* SrCaHfBiO₆ (space group F4̄3m, No. 216): PET-OMat-S (machine-learned potential) volume 15.3 Å³ per atom
* TiIr₂NiSi₄ (space group Pm, No. 6): DFT-PBEsol volume 13.7 Å³ per atom
* ordered Sn₁.₅Si₀.₅C (space group P3m1, No. 156), under 2 GPa pressure: DFT (LDA) volume 17.4 Å³ per atom
* TaV₂CN₂ (space group Amm2, No. 38): DFT-PBE volume 9.7 Å³ per atom
* LiPtGa₂ (space group Fm3̄m, No. 225): DFT-r2SCAN volume 14.2 Å³ per atom [observed: volume 13.87 Å³/atom (diffraction)]
* CsMnAsO4 (space group Pnma): PBE+U volume 21.1 Å³ per atom
* ZrCl4 (space group P2/c): MACE-MPA-0+D3(BJ) (machine-learned potential) volume 28.4 Å³ per atom [observed: volume 27.82 Å³/atom (diffraction)]
* ordered Sc₀.₄Ga₀.₄Al₀.₂N (space group I4̄m2, No. 119): SevenNet-l3i5 (machine-learned potential) volume 12.7 Å³ per atom
* ZrNF (space group F4̄3m, No. 216), uniaxial strain ε = +0.5% along [001]: DFT-PBEsol volume 11.4 Å³ per atom
* Hf₂CoPtSi₄ (space group Pm, No. 6), biaxial ε_∥ = +4.5%, (001) plane: MACE-MPA-0 (machine-learned potential) (remark: doubtful: it relaxed to a cell whose proportions differ from the given one's by over 8%) volume 16.4 Å³ per atom
* In₂AlP₃ (space group P3m1, No. 156): PET-MAD-S 1.6 (machine-learned potential) volume 23.9 Å³ per atom
* Al2NP (space group P-4m2): DFT (LDA) volume 14.3 Å³ per atom